Computed values

DFT-PBE gives Ge substituting for Si (site 1 of 2) in Co4HfZrSi4 in Cmmm (8.33% Ge) a lattice constant a of 5.292 Å, a lattice constant b of 9.671 Å, a lattice constant c of 5.291 Å, a mean distance from the doped site to its 5 nearest neighbours of 2.320 Å and a change in volume per atom of 0.699 %.
PET-MAD-S 1.6 (machine-learned potential) predicts that TaNbS4 in P2/m (remark: doubtful: it includes the strain energy of another functional's geometry) has a formation energy of -1.18 eV/atom.
PET-MAD-S 1.6 (machine-learned potential) predicts that the epsilon-tantalum nitride (10-10) surface in P-62m (15.0 Å thick layer) has a surface energy of 3.46 J/m2.
DFT (LDA) predicts that the (110) surface of zinc-blende GaSb in F-43m (8.8 Å film) has an electron affinity of 4.31 eV. As measured, it has an electron affinity of 4.06 eV (single crystal, (110) face, photoelectric threshold minus gap).
BLYP gives MoO2 in Fd-3m a volume of 13.8 Å³/atom. Experimentally, MoO2 (P21/c) has a volume of 10.83 Å³/atom (diffraction).
PW91 predicts that v<sub>C</sub><sup>0</sup> (next to 4 Si) in C<sub>5</sub>HfSi<sub>4</sub> in I-4 (40-atom supercell, elemental reference states) (remark: doubtful: it includes the strain energy of another functional's geometry) has a formation energy of 3.69 eV.
PBE+D3 predicts that a sheet of InTe in P63/mmc (2 layers) has a calculated band gap of 0.93 eV. Experiment gives InTe (P63/mmc) a band gap of 2.1 eV (film, 1 layer, scanning tunnelling spectroscopy).
DFT-PBE gives TiS<sub>2</sub> (titanium disulfide) in I-42d (remark: doubtful: the cells may differ in a second way, such as a distortion that only some of them made, so their differences needn't come from the stated change) a calculated band gap of 1.54 eV. In the lab, TiS2 (C6 (CdI2 type), P-3m1) shows an optical gap of 0.7 eV (298 K, near-stoichiometric, slightly Ti-rich).
PET-OMat-S+D3(BJ) (machine-learned potential) predicts that skutterudite rhodium triantimonide has a volume of 24.8 Å³/atom. Experiment gives it a volume of 24.59 Å³/atom (diffraction).
revPBE predicts that a sheet of 3R-MoS2 in R3m (3 layers) (remark: doubtful) has an electron affinity of 4.23 eV. As measured, MoS2 (P63/mmc) has an electron affinity of 4 eV.
DFT-PBE gives v<sub>Si</sub><sup>0</sup> in GeSiTi<sub>2</sub> in Pmmm (32-atom supercell) a mean outward shift of the defect site's first shell of neighbours of -0.021 Å and a largest shift of a host atom of 0.126 Å.
DFT (LDA) predicts that FeLi<sub>2</sub>MnO<sub>8</sub>V<sub>2</sub> in C2/m has a largest spin moment on one atom of 4.179 μB.
DFT-r2SCAN predicts that the rock-salt yttrium nitride (001) surface in Fm-3m (7.4 Å thick layer) has an ionization potential of 3.28 eV.
DFT (LDA) predicts that the AsInPt<sub>2</sub> (100) surface in Pmn2<sub>1</sub> (7.4 Å thick layer) has a density of states within about 0.2 eV of the Fermi level of 0.376 states/eV per atom.
MEAM (force field) predicts that CoNi2Al3 in P4/mmm (remark: doubtful: it relaxed to a cell whose proportions differ from the given one's by over 8%) has a volume of 11.9 Å³/atom.
mBJ predicts that Ge<sub>2</sub>O<sub>8</sub>SiSn in C2 has an electron effective mass of 0.78 m_e.
DFT-HSE06 gives HgZnSe2 in P63mc a calculated band gap of 0.84 eV.
DFT-r2SCAN gives Ge<sub>6</sub>Si in C2/m a lattice constant a of 6.903 Å, a lattice constant b of 3.985 Å and a lattice constant c of 22.89 Å.
PBE+D3(BJ) gives a two-dimensional crystal of SnO (tin monoxide) in Pmn2<sub>1</sub> (N = 3 layers) a mean distance to the nearest neighbour of 2.141 Å, a height between the outermost atoms of 14.05 Å and a mean spacing of the layers of 5.694 Å.
r2SCAN+rVV10 gives MoS<sub>4</sub>Zr in P-6m2 a density of states within about 0.4 eV of the Fermi level of 0.158 states/eV per atom.
DFT-PBE gives Cu<sub>Al</sub><sup>0</sup> in AlCu<sub>2</sub>GaSe<sub>4</sub> in I-4 (40-atom supercell) a mean outward shift of the defect site's first shell of neighbours of -0.023 Å and a largest shift of a host atom of 0.065 Å.
DFT-PBE predicts that the (11-20) surface of TiHfCN in R3m (7.9 Å film) has a density of states within about 0.2 eV of the Fermi level of 0.291 states/eV per atom.
PET-OMat-S+D3(BJ) (machine-learned potential) gives In3GaSb4 in P-43m a formation energy of -0.04 eV/atom.
PBE+D3(BJ) predicts that Se substituting for P in P in Cmce (1 in 24) has a substitution energy of 0.89 eV.
DFT-r2SCAN gives CuNaO in I4/mmm a volume of 14.9 Å³/atom. Measurements on it find a volume of 15.27 Å³/atom (diffraction).
PBE+rVV10L predicts that the PdSi<sub>2</sub>Ti (010) surface in P2<sub>1</sub>/m (7.0 Å thick layer) has a work function of 4.56 eV.
PBE+D3(BJ) predicts that Pb substituting for In (site 1 of 3) in In3GaSe2S2 in P3m1 (16.7% Pb) has a calculated gap between filled and empty levels of 0.000 eV.
PET-OMat-S+D3(BJ) (machine-learned potential) predicts that v<sub>Te</sub><sup>0</sup> (site 3 of 6) in Bi<sub>5</sub>SbTe<sub>6</sub> in P3m1 (36-atom supercell, elemental reference states) has a formation energy of 1.74 eV.
PBE+D4 gives the (110) surface of AlSb in F-43m (4.4 Å film) an ionization potential of 5.26 eV. When it is measured, the ionisation energy is 5.22 eV ((110) face).
DFT (LDA) gives a two-dimensional crystal of BN (boron nitride) an ionization potential of 6.15 eV.
DFT-PBEsol predicts that the BiBrCdO<sub>2</sub> (010) surface in P2<sub>1</sub>/m (4.2 Å thick layer) has a surface energy of 0.40 J/m2.
DFT-PBE predicts that AlGa<sub>5</sub>N<sub>6</sub> in R3 has a bulk modulus of 176 GPa.